Q: What does r2SCAN meta-GGA give for the B2Fe3Ni3 (111) surface (space group P21)?
A: The surface energy per unit area is 2.43 J m⁻².

Task: estimate the r2SCAN+U result for CrLi2O3 (space group C2/c).
Answer: total magnetic moment per atom 0.00 Bohr magnetons per atom

Q: What does HSE06 hybrid DFT give for a neutral vacancy on the selenium sublattice (VSe) in AsInSeZn (space group R3m) (Se-rich conditions)?
A: The E_f is 3.21 eV.

Task: estimate the the study of doping limits (r2SCAN, against HSE06's band edges) result for Ga2O6Sr3 (space group R3c).
Answer: p-type pinning energy relative to the VBM 1.86 eV

Task: estimate the r2SCAN meta-GGA result for F72In12P11Sb (space group P-3m1).
Answer: volume per atom 15.2 Å3/atom

Q: What does HSE06+D3 give for Ag2HgI2S (space group Cmc21)?
A: The total magnetic moment per atom is 0.00 Bohr magnetons per atom.

Q: What does r2SCAN meta-GGA give for Ba3SbN (space group Pnma)?
A: The volume per atom is 33.5 Å3/atom.

Task: estimate the r2SCAN+rVV10 result for the CdHgMg2Se4 (001) surface (space group I-42m).
Answer: surface energy per unit area 0.46 J m⁻²

Task: estimate the DFT (PBEsol) result for ThB12 (space group Fm-3m).
Answer: volume per atom 8.3 Å3/atom

Task: estimate the the study of a defect in DD-RSH-CAM (with r2SCAN+rVV10's lattice and size correction) result for the magnesium interstitial (Mg(i)) in β-germanium diselenide (space group P21/c).
Answer: DD-RSH-CAM donor ionization energy 1.45 eV, acceptor charge transition level (CTL) of the defect above E_V in DD-RSH-CAM 2.77 eV and min(E_T − E_V, E_C − E_T) for the deepest defect level in DD-RSH-CAM 1.45 eV

Task: estimate the RPBE result for CuRh2Zn3 (space group Cmmm).
Answer: E_ads(C) from RPBE 2.69 eV

Task: estimate the r2SCAN meta-GGA result for the dilute limit of Br doping in Ga2N3Ti5 (space group R-3m).
Answer: enthalpy of solution of Br substituting for Ga 0.98 eV, solution energy of Br on the Ga site at saturation 2.75 eV and ΔV per Br-for-Ga substitution 0.7 Å^3

Q: What does r2SCAN meta-GGA give for Hf8Ti8Pd48C (space group P3m1) (no spin)?
A: The density is 11.62 g cm⁻³, the atomization energy per atom is 5.19 eV/atom and the density of states at the Fermi level is 0.394 per eV per atom.

Q: What does r2SCAN+rVV10 give for the N5Y4Zr (001) surface (space group I4/m)?
A: The work function φ is 1.88 eV.

Measurements on AlBa3P3 (Cmce) find a volume of 30.23 Å³/atom (200 K, diffraction).
Task: estimate the r2SCAN meta-GGA result for AlBa3P3 (space group Cmce).
Answer: volume per atom 30.7 Å3/atom

Q: What does r2SCAN+rVV10 give for the (111) surface of V5Ge3 (space group I4/mcm)?
A: The surface energy per unit area is 2.21 J m⁻².

Q: What does r2SCAN meta-GGA give for the AlNiTa4 (100) surface (space group P4/mcc) (spin-restricted)?
A: The surface energy per unit area is 2.87 J m⁻².

Task: estimate the HSEsol result for Lu2O5Zr (space group P-1).
Answer: calculated smallest direct gap 5.07 eV, density 8.43 g cm⁻³ and energy relative to the most stable decomposition products 40 meV atom⁻¹

Q: What does r2SCAN meta-GGA give for the BiPd6Tm (112) surface (space group P4/mmm)?
A: The surface energy per unit area is 1.28 J m⁻².

Q: What does r2SCAN meta-GGA give for the AlC3Zr4 (10-10) surface (space group P63/mmc)?
A: The surface energy per unit area is 1.91 J m⁻².

Q: What does HSE06 hybrid DFT give for Mg2N3Nb (space group C2/c)?
A: The E_f is -1.09 eV/atom.

Task: estimate the HSE06 hybrid DFT result for Ba2Bi2Ca2S (space group I4/mmm).
Answer: calculated smallest direct gap 0.99 eV and calculated band-gap energy (incl. SOC) 0.42 eV

Task: estimate the r2SCAN meta-GGA result for Al28CCu4Sr8 (space group Pmm2) (spin-restricted).
Answer: volume per atom 21.1 Å3/atom

Experimentally, Mg (P63/mmc) has a volume of 23.24 Å³/atom (diffraction).
Q: What does r2SCAN+rVV10 give for hcp magnesium metal?
A: The volume per atom is 22.5 Å3/atom.